Calculated properties

Task: estimate the LDA result for Ga_Al in AlN (1/24 substitution).
Answer: calculated widest gap near the Fermi level 4.247 eV and calculated gap between filled and empty levels 4.247 eV
Measurements on undoped AlN (2H, P63mc) find a band gap of 6.2 eV (direct).

Q: What does GGA-PBE give for Na_Ca in tetragonal CaO (I4/mmm) (doped at 1 in 16, biaxially strained by +3% in the (001) plane)?
A: The calculated widest gap near the Fermi level is 3.748 eV and the calculated gap between filled and empty levels is 0.000 eV.
In experiments on undoped CaO (rocksalt, Fm-3m), the band gap is 6.9 eV.

Task: estimate the LDA result for rock-salt SrS (Fm-3m).
Answer: calculated widest gap near the Fermi level 2.399 eV and calculated gap between filled and empty levels 2.399 eV
In experiments on SrS (Fm-3m), the band gap is 4.1 eV.

Task: estimate the PBE+D3 result for V_Se[0] (site 1 of 3) in trigonal ordered In₀.₂₅Ga₀.₇₅Se₀.₇₅S₀.₂₅ (P3m1) (32-atom simulation cell).
Answer: calculated widest gap near the Fermi level 0.487 eV and calculated gap between filled and empty levels 0.487 eV

Q: What does HSEsol give for V_In[0] in trigonal ordered Sc₀.₅In₀.₅N (P3m1) (36-atom simulation cell, -2% equibiaxial strain parallel to (0001))?
A: The calculated widest gap near the Fermi level is 0.695 eV, the calculated gap between filled and empty levels is 0.672 eV, the net spin moment of the cell is 3 μB and the largest spin moment on one atom is 0.641 μB.

Task: estimate the HSE result for Si substituting for B (site 3 of 4) in GaAlB4N6 (P3m1) (6.25% Si).
Answer: calculated widest gap near the Fermi level 1.929 eV, calculated gap between filled and empty levels 1.096 eV, net spin moment of the cell 1 μB and largest spin moment on one atom 0.083 μB

Task: estimate the RPBE result for TiSiC2 (P3m1).
Answer: calculated widest gap near the Fermi level 0.866 eV and calculated gap between filled and empty levels 0.866 eV

Q: What does r2SCAN+rVV10 give for V_Cl[0] in a sheet of Cu₂WP₂Cl₂ (28-atom simulation cell)?
A: The calculated widest gap near the Fermi level is 0.585 eV and the calculated gap between filled and empty levels is 0.250 eV.

Task: estimate the GGA-PBE result for Bi_Ge in orthorhombic ordered Ge₀.₅Si₀.₅O₂ (Cmmm) (1/4 substitution).
Answer: calculated widest gap near the Fermi level 0.938 eV and calculated gap between filled and empty levels 0.000 eV

Q: What does r²SCAN give for C substituting for Si in zinc-blende SiGe (F-43m) (1 in 16)?
A: The calculated widest gap near the Fermi level is 0.526 eV and the calculated gap between filled and empty levels is 0.526 eV.
As measured, Si0.5Ge0.5 (alloy, amorphous) has an optical gap of 1.45 eV (film, hydrogenated a-Si,Ge:H, about 50 at.% Ge, glow discharge, Tauc plot).

Task: estimate the HSE06@PBE result for orthorhombic PbAl₂S₄ (Cccm).
Answer: calculated widest gap near the Fermi level 3.426 eV and calculated gap between filled and empty levels 3.426 eV

Q: What does optB88-vdW give for V_O[0] (next to 1 Al and 2 Si) in monoclinic Ga₂Al₂SiO₈ (C2/m) (39-atom simulation cell)?
A: The calculated widest gap near the Fermi level is 2.623 eV and the calculated gap between filled and empty levels is 2.623 eV.

Q: What does HSE give for Ga_In[0] (site 2 of 2) in rhombohedral ScIn₂GaO₆ (R3) (40-atom simulation cell)?
A: The calculated widest gap near the Fermi level is 3.701 eV and the calculated gap between filled and empty levels is 3.701 eV.

Q: What does LDA (VWN) give for Y3Sc2InN6 (Pmm2)?
A: The calculated widest gap near the Fermi level is 0.488 eV and the calculated gap between filled and empty levels is 0.488 eV.

Q: What does r2SCAN0 give for tetragonal ordered Hf₀.₅Zr₀.₅Se₂ (I-4m2)?
A: The calculated widest gap near the Fermi level is 1.336 eV and the calculated gap between filled and empty levels is 1.336 eV.

Q: What does GGA-PBE give for Mn_Li[0] in orthorhombic Li₂MnF₄ (Cmmm) (28-atom simulation cell)?
A: The calculated widest gap near the Fermi level is 0.952 eV and the calculated gap between filled and empty levels is 0.867 eV.